When ZrTaCu2 [P4mm] is calculated with r2SCAN (remark: doubtful: it includes the strain energy of another functional's geometry), the enthalpy of formation is 0.07 eV per atom.
We ran PBE on BiPO5 [Cc, #9] and found that its enthalpy of formation is -1.41 eV per atom.
When MnCdAsCl [P-6m2, #187] is calculated with SevenNet-0 (machine-learned potential) (remark: doubtful: it includes the strain energy of another functional's geometry), the enthalpy of formation is -0.17 eV per atom.
When L12 GaPt3 [Pm-3m, #221] is calculated with PET-MAD-S 1.6 (machine-learned potential), the enthalpy of formation is -0.47 eV per atom. Measurements on it find a formation enthalpy of -165 kJ/mol (powder, direct synthesis calorimetry at 1373 K).